{"compound": "ordered YSi1.5Ge0.5", "space_group": "C222_1", "method": "PET-OMAD-S (machine-learned potential)", "average volume per atom [Å³/atom]": 19.3}
{"compound": "AlSb", "space_group": "P42/mnm", "expt.": "AlSb (F-43m): highest zone-centre phonon = 319 cm⁻¹ (infrared reststrahlen reflectivity)", "method": "r²SCAN", "remark": "without LO-TO splitting", "highest Γ-point phonon frequency [cm⁻¹]": 333}
{"compound": "CdHg5S4Se2", "space_group": "P1", "method": "rVV10", "bulk elastic modulus [GPa]": 29}
{"compound": "CrCuSe4", "space_group": "P2/m", "method": "GGA-PBEsol", "bulk elastic modulus [GPa]": 46}